Simulation summary

r2SCAN+rVV10 run on K2Sc2GeS5 (R3m) finished: volume = 22.3 Å^3/atom
r²SCAN run on CaFe2O4 (calcium ferrite) (R3m) finished: volume = 12.0 Å^3/atom
r2SCAN+U run on CoFeVO5 (C2/m) finished: volume = 12.9 Å^3/atom
r2SCAN+rVV10 run on AgSbS2 (silver antimony sulfide) (C2/c) finished: volume = 22.8 Å^3/atom [lab value: AgSbS2 (Cc): volume = 23.17 Å³/atom (diffraction)]